At the r2SCAN+U level, monoclinic LiCrV<sub>4</sub>O<sub>12</sub> (space group C2/c) (remark: the magnetic order is undecided) shows a largest atomic moment of 2.36 μB, a magnetisation of 0.18 T and a lead of parallel spins over the best other order of 0.0 meV per magnetic atom. At the DFT (r2SCAN) level, Fe3Al3Si2 (space group P1) shows a largest atomic moment of 1.25 μB, a magnetisation of 0.00 T and a size of the spin polarisation at Fermi level of 0.00 %. At the DFT (r2SCAN) level, monoclinic Cr<sub>3</sub>SnC<sub>6</sub>SbTe<sub>2</sub> (space group P2<sub>1</sub>/m) (remark: the magnetic order is undecided) shows a largest atomic moment of 3.41 μB, a magnetisation of 0.14 T, a size of the spin polarisation at Fermi level of 22 % and a lead of parallel spins over the best other order of -203 meV per magnetic atom. According to DFT (r2SCAN), MoBO3 (space group R-3c) has a largest atomic moment of 1.74 μB, a magnetisation of 0.00 T and a lead of parallel spins over the best other order of -33 meV per magnetic atom. According to DFT (r2SCAN), triclinic Sc<sub>6</sub>TiNb<sub>5</sub>O<sub>24</sub> (space group P-1) (remark: the magnetic order is undecided) has a largest atomic moment of 0.68 μB, a magnetisation of 0.03 T and a lead of parallel spins over the best other order of 0.0 meV per magnetic atom. According to r2SCAN+U, monoclinic Cu<sub>2</sub>MgMn<sub>2</sub>O<sub>6</sub> (space group C2/m) has a largest atomic moment of 2.72 μB, a magnetisation of 0.55 T and a lead of parallel spins over the best other order of 1 meV per magnetic atom. At the DFT (r2SCAN) level, CaGd3Tb4N8 (space group R-3m) (remark: 4f moments left out) shows a largest atomic moment of 6.90 μB, a magnetisation of 0.97 T, a size of the spin polarisation at Fermi level of 86 % and a lead of parallel spins over the best other order of 22 meV per magnetic atom. In the lab, GdNiO3 (Pnma) shows a saturation moment per atom of 1.5 μB (powder, in a saturating field, 2 K, magnetization to 14 T). According to DFT (r2SCAN), orthorhombic GdNiO<sub>3</sub> (remark: the magnetic order is undecided) has a largest atomic moment of 6.86 μB, a magnetisation of 1.74 T and a lead of parallel spins over the best other order of 0.0 meV per magnetic atom.